DFT results

RbAg3TeSe (space group P3m1) | DFT (PBEsol) | me*: 0.57 m_e
Mg2AsP3 (space group C2) | r2SCAN meta-GGA | orientationally averaged effective hole mass (harmonic average): 0.354 m_e
ilmenite ZnSnO3, -3% biaxial strain in the (0001) plane | HSE06 hybrid DFT | calculated VBM–CBM gap: 3.61 eV; vs lab value: unstrained ZnSnO3 (R-3): band gap 3.7 eV (powder, optical absorption)
W2IrRu (space group P4/mmm) | DFT (PBEsol) | elastic-constant Debye temperature TD: 410.6 K